Calculated properties

In the lab, Fe3Se4 (C2/m) shows a formation enthalpy of -212.2 kJ/mol. WC predicts that Fe3Se4 (C2/m) (remark: doubtful: it includes the strain energy of another functional's geometry) has a formation energy of -0.17 eV per atom.
DFT-PBE predicts that Sc₄In₃N₇ (scandium indium nitride) (Cm, #8) has a calculated band gap of 1.62 eV.
B3PW91 gives InGaPSb (Pmm2, #25) (-1% biaxial strain in the (001) plane) (remark: doubtful: the run may have ended in a false, metastable or unconverged electronic or spin state) a calculated smallest direct gap of 0.278 eV.
In experiments on unstrained Cu2SnS3 (Cc), the volume is 20.06 Å³/atom (293 K, diffraction). DFT-PBEsol predicts that Cu₂SnS₃ (copper tin sulfide) (Cc, #9) (+0.8% biaxial strain in the (100) plane) has a volume of 19.8 Å³ per atom.